First-principles data

[PBEsol] BaN2Si (space group Cmce): volume = 15.0 Å³/atom; vs measured: volume = 15.09 Å³/atom (150 K, diffraction)
[PET-OMat-S (machine-learned potential)] SnGe2STe2 (space group Cm), (010) surface, 6.3 Å film: surface energy = 0.34 J/m2
[PBE] (100) GaMnNi2 surface (space group I4/mmm), 7.5 Å film: density of states within about 0.2 eV of the Fermi level = 0.736 states/eV per atom, spin polarisation near the Fermi level = -8.73 %, largest spin moment on one atom = 3.808 μB
[MACE-MPA-0 (machine-learned potential)] GeO8SiTh2 (space group I-4m2): volume = 14.2 Å³/atom
[PBE] anatase hafnium(IV) oxide, neutral oxygen self-interstitial, 30-atom cell: theoretical widest gap near the Fermi level = 4.166 eV, theoretical gap between filled and empty levels = 4.166 eV; vs measured: undoped HfO2 (phase not stated): band gap = 5.8 eV
[r2SCAN+D3(BJ)] HfSnS4 (space group P3m1), Cl substituting for S (site 3 of 4), 1 in 16: substitution energy = 0.06 eV
[rSCAN] BiSb3Se2Te4 (space group Pm), two-dimensional crystal, 2 layers (remark: doubtful): electron affinity = 4.12 eV
[PBE+D3(BJ)] MoS8TaW2 (space group P-6m2), tellurium replacing sulfur (site 4 of 4), 1 in 24: density of states within about 0.4 eV of the Fermi level = 0.186 states/eV per atom
[PBEsol] RbCdScN2 (space group Pmm2): theoretical widest gap near the Fermi level = 0.395 eV, theoretical gap between filled and empty levels = 0.395 eV
[r²SCAN] tungstia (space group Cmcm), molybdenum replacing tungsten, 1 in 8 (remark: doubtful: it includes the strain energy of another functional's geometry): substitution energy = 0.74 eV
[PBEsol] (100) C2KLaO6 surface (space group Pmn21), 10.2 Å film: theoretical smallest direct gap = 3.601 eV
[r²SCAN] (11-20) 2H-silver cobaltite surface (space group P63/mmc), 4.3 Å film: ionization energy = 4.82 eV
[PBEsol] (001) ordered Ge0.5Si0.5O2 surface (space group P-421m), 5.6 Å film: electron affinity = 5.24 eV
[PBE] diamond-cubic Ge (space group Fd-3m): volume = 24.0 Å³/atom; vs measured: volume = 22.64 Å³/atom (298 K, diffraction)
[HSE06@PBE] germanium(II) selenide, two-dimensional crystal: electron affinity = 3.06 eV
[r2SCAN+D3(BJ)] MoS6TaW (space group Cm): volume = 18.3 Å³/atom
[LDA] SSeSn (space group P3m1), two-dimensional crystal, 1 layer (remark: doubtful): ionization energy = 6.43 eV
[HSE06@PBE] MoSeTe (space group P-3m1), two-dimensional crystal, 3 layers: theoretical band gap = 0.89 eV
[LDA (VWN)] ordered Sb2Se1.5Te1.5 (space group C2/m): theoretical gap between filled and empty levels = 0.059 eV
[PBE] S2Se2TeZn5 (space group Imm2): theoretical band gap = 1.32 eV
[SevenNet-l3i5 (machine-learned potential)] MgCdZn2O4 (space group P3m1), neutral Cd interstitial, 32-atom cell, from the pure elements: formation energy = 2.88 eV
[HSE06@PBE] (0001) ilmenite-type magnesium metasilicate surface, 4.6 Å film: ionization energy = 5.88 eV
[HSE06@PBE] (11-20) ordered Sn0.5Ge0.5Se surface (space group R3m), 4.1 Å film: ionization energy = 5.27 eV
[PET-OMat-S (machine-learned potential)] InAu2BiSb2 (space group R3m): volume = 27.2 Å³/atom